| Formula | Space group | Case | Theory | Remark | Result | experimental value |
|---|---|---|---|---|---|---|
| beta-cristobalite SiO2 | I-42d | aluminum dopant on a silicon site (Al_Si), biaxial ε∥ = +1% on (001), doping level 1/8 | rSCAN | - | M_tot per cell 1 μB; largest atomic spin magnetic moment 0.107 μB | - |
| Ta2NbSnTe4Se4 | - | sheet | PBEsol | - | electron work function 4.92 eV | - |
| ScLa3O6 | Amm2 | - | r2SCAN | - | unit-cell parameter a 3.921 angstrom; lattice constant b 9.425 angstrom; c 8.493 angstrom | - |
| ferroelectric LiNbO3 | R3c | neutral Nb vacancy, 40-atom cell, from the pure elements | LDA | doubtful: it includes the strain energy of another functional's geometry | formation enthalpy 18.02 eV | - |
| fluorite-type CuAl2 | Fm-3m | - | MACE-MPA-0 (machine-learned potential) | - | V/N 16.2 Å3/atom | CuAl2 (I4/mcm): volume = 14.96 Å³/atom (diffraction) |
| Bi3Cu4SbS8 | Pm | - | LDA | doubtful: it includes the strain energy of another functional's geometry | ΔH_mix relative to CuBiS2 (Pnma) and CuSbS2 (Pnma) 1.035 meV per atom | - |
| ordered SrSe0.75S0.25 | Pm-3m | - | PBEsol | doubtful: it includes the strain energy of another functional's geometry | ΔH_mix relative to SrSe (Fm-3m) and SrS (Fm-3m) 10.27 meV per atom | - |
| 4H-SiC | - | (10-10) slab, H-passivated thin film, t = 5.3 Å | HSE03 | - | theoretical minimum direct band gap 3.970 eV | bulk SiC (3C, F-43m): smallest direct gap = 6.0 eV (298 K) |
| HfAl | - | (11-20) film, about 8 Å thick, with Mn for the outermost Al | r2SCAN | - | electron work function 3.27 eV | - |
| cubic CuSe2 | - | (001) slab, film thickness 6.0 Å | LDA | - | density of electronic states g(E) within roughly 0.2 eV on either side of the Fermi level 0.819 states/eV per atom | - |
| TiBrCl | P4/nmm | (100) slab, film thickness 8.8 Å | LDA | - | average distance from each atom to its closest neighbor 2.480 angstrom; extent of the slab's atomic coordinates along the surface normal 10.13 angstrom; closest atom–atom distance 2.397 angstrom | - |
| BiMnSbTe4 | R3m | two-dimensional crystal, 1-layer-thick film | PET-OMat-S+D3(BJ) (machine-learned potential) | - | cleavage energy 0.41 J/m^2 | - |
| ordered Ga0.2Al0.8Sb | R3m | (11-20) slab, film thickness 4.4 Å | PBEsol | - | theoretical band gap Eg 1.29 eV | Ga0.2Al0.8Sb (alloy, F-43m): band gap = 1.49 eV (300 K, cast ingot, p-type 8.6e17 to 2.8e18 cm-3, optical) |
| pyrite-type CoTe2 | - | (110) slab, film thickness 4.4 Å | PBE | - | electron work function 4.64 eV | - |
| ordered InP0.5As0.5 | P-4m2 | - | PBE | - | theoretical band gap Eg 0.00 eV | - |
| BC2N | P222_1 | (110) slab, film thickness 10.2 Å | HSE06@PBE | - | conduction band minimum below the vacuum level 4.76 eV | - |
| wurtzite BN | - | - | WC | doubtful: it includes the strain energy of another functional's geometry | E_f -1.34 eV per atom | formation enthalpy = -262 kJ/mol (w-BN (wurtzitic), 298 K, derived from measured w-BN to h-BN transformation enthalpy, differential scanning calorimetry) |
| Ag2InAlSe4 | I-4 | - | PBEsol | - | E_f -0.47 eV per atom | - |
| HfTiN | Cmmm | neutral Ti vacancy, 24-atom cell | LDA | - | density of electronic states g(E) within roughly 0.4 eV on either side of the Fermi level 0.572 states/eV per atom | - |
| LuThAl6 | P-6m2 | - | r2SCAN+SOC | - | density of electronic states g(E) within roughly 0.4 eV on either side of the Fermi level 0.282 states/eV per atom | - |
| PbCdTe2 | R-3m | I substituting for Te, 1 in 14 | PET-OMat-S (machine-learned potential) | - | energy of substitution -0.50 eV | - |
| In3Mg | I4/mmm | (100) slab, film thickness 6.9 Å | PBE | - | electron work function 3.98 eV | - |
| Nb3N5 | Cmcm | (001) slab, film thickness 10.3 Å | PBE | - | γ_surf 1.33 J/m^2 | - |
| GaAuGeSe4 | I-4 | neutral selenium vacancy defect (Vac_Se), 35-atom supercell, referenced to the pure elements | PET-OMat-S (machine-learned potential) | - | formation enthalpy 1.28 eV | - |
| WTeMo2O12 | I4mm | - | PBE | doubtful | electron effective mass m* 0.56 m₀ | - |
| ordered Hf0.5Zr0.5O2 | P-4m2 | bismuth dopant on a zirconium site (Bi_Zr), substitution level 1/4 | PBE | - | energy of substitution 8.09 eV | - |
| HfZrMo2C4 | C2/m | (010) surface, 4.7 Å film | PBE | - | density of electronic states g(E) within roughly 0.2 eV on either side of the Fermi level 0.381 states/eV per atom | - |
| ordered Zr0.25Hf0.75O2 | P2/m | neutral oxygen vacancy defect (Vac_O) (site 2 of 4), 24-atom supercell, referenced to the pure elements | PBEsol | doubtful: it includes the strain energy of another functional's geometry | formation enthalpy 7.00 eV | - |
| NiW | P4/mmm | - | PBEsol | - | unit-cell parameter a 2.652 angstrom; c 3.688 angstrom | - |
| ScInGaAlN4 | P2/m | neutral Sc-on-In antisite, 32-atom cell, from the pure elements | PBE | doubtful: it includes the strain energy of another functional's geometry | formation enthalpy -4.95 eV | - |
| ZnAu | P6_3/mmc | neutral gold vacancy defect (Vac_Au), periodic cell with 32 atoms | PBEsol | - | mean outward relaxation of the nearest neighbours around the defect -0.140 angstrom; maximum host-atom displacement 0.162 angstrom | - |
| TaNbO5 | Pm | neutral O vacancy (next to 1 Nb and 2 Ta), 28-atom cell, from the pure elements | r2SCAN | - | formation enthalpy 6.11 eV | - |